Compound	Space group	Functional	Theoretical smallest valence-to-conduction band gap at the same k-point [eV]	experiment
wurtzite GaSb	P63mc	MS2	0.310	GaSb (P63mc): band gap 0.84 eV (nanostructure, monochromated valence EELS onset)